First-principles data

r²SCAN predicts that BaAg2TiS4 [I222] has a ΔHf of -1.3 eV per atom.
r²SCAN gives ScGa2Al(10-11) [P-3m1] a surface energy γ of 1.2 J m⁻².
HSE06 predicts that Ti24O47(O2) [Amm2] has a calculated direct gap Eg^dir of 3.42 eV.
r2SCAN+rVV10 predicts that CsBa20O20 [Fmmm] has a calculated band gap Eg of 0.0 eV.
r²SCAN gives ordered Cs0.5Rb0.5SnP(010) [Pmc21] a surface energy γ of 0.3 J m⁻².
r²SCAN gives Sn2Ta2O7 [P21/c] an average volume per atom of 17 Å3/atom. Experimentally, Sn2Ta2O7 (Fd-3m) has a volume of 13.04 Å³/atom (diffraction).
an optimally tuned hybrid (PBE-based, with a spin-orbit correction) predicts that ordered AlAs0.5P0.5 [P-4m2] has a calculated optimally tuned hybrid-functional separation between the lowest direct gap and the fundamental gap of 0.21 eV.
r2SCAN, for its lowest face predicts that Co2Pt9 [P-3m1] has a surface energy of 0.98 J m⁻² and a Φ of 4.98 eV.
r²SCAN predicts that Fe20Ge3B6 [Fm-3m] has an average volume per atom of 11 Å3/atom.
r2SCAN+rVV10 gives the (123) surface of CsTaWN4 [I-4] (remark: may be polar) a surface energy γ of 1.6 J m⁻².
r²SCAN gives the point defect V_N^× in MgTiN2 [Pmc21] (N-rich) an E_f of 3.2 eV.
a fit to the RPA's screening (on r2SCAN's bands) gives SiTe2 [Ibam] a screening parameter μ of 1.13 Å⁻¹.
the study of doping limits (r2SCAN, against HSE06's band edges) predicts that CdInO(BO3) [Pnma] has a p-type Fermi-level pinning energy above the valence-band maximum of 1.80 eV and an n-type doping limit below the conduction band minimum of 0.28 eV.
HSE06 with spin-orbit coupling where it matters, over all directions predicts that orthorhombic antiperovskite Ba3SiO (carriers: electrons) has an electron effective mass of 0.40 m₀.
r²SCAN gives Sr2La3In2TaO12 [P-1] a calculated band gap Eg of 3.6 eV.
r2SCAN+U (on a learned potential's structures, which DFT didn't relax again where its forces were small, with any size correction from that potential's own relaxations) gives LaNiF6 [P-1] (ion: F, by: vacancy, directions: 3) (remark: here with no correction for the supercell's size) an activation barrier for fluorine vacancy migration in three dimensions of 0.30 eV.